Crystal & Symmetry & Case & Functional & Result & measured \\
\hline
TaP & P-6m2 & +2.4% biaxial strain in the (0001) plane & PET-OMat-S (machine-learned potential) & energy relative to the unstrained cell 17.85 meV/atom; mean in-plane stress, positive in tension 7.239 GPa & - \\
Au₂In₃Sb & R3m & - & PET-OMat-S (machine-learned potential) & shear modulus (Hill average) 7.75 GPa; Young's modulus (Hill average) 22.17 GPa; elastic constant C11 66.33 GPa; elastic constant C12 53.98 GPa; elastic constant C13 43.93 GPa; elastic constant C33 61.54 GPa & - \\
NbO₂ & I4₁/amd & - & PBE & volume 12 Å³ per atom & NbO2 (I41/a): volume = 11.69 Å³/atom (diffraction) \\
LiYAgP2 & Pmmm & +2% uniaxial strain along [010] & PBEsol & volume 17 Å³ per atom & - \\
Cu₂CoNiF₆ & R3̄ & - & PBE+U & largest spin moment on one atom 2.770 μB & - \\
HfTiO4 & I-4m2 & -1% uniaxial strain along [001] & r2SCAN & computed band gap 2.7 eV & HfTiO4 (orthorhombic, Pbcn): optical gap = 3.42 eV (film, as deposited, indirect allowed transition, XPS Hf:Ti 0.48:0.52, optical absorption) \\
lonsdaleite Ge & - & - & LDA & lowest optical phonon at the zone centre (negative if imaginary) 53.94 cm⁻¹ & - \\
MnZn₃ & P4/mmm & biaxially strained by +1.6% in the (001) plane & PBE & lattice constant a 3.940 Å; lattice constant c 3.601 Å; density 7.457 g/cm³; mean distance to the nearest neighbour 2.669 Å; shortest distance from Zn to its first shell of neighbours 2.669 Å; longest distance from Zn to its first shell of neighbours 2.786 Å & - \\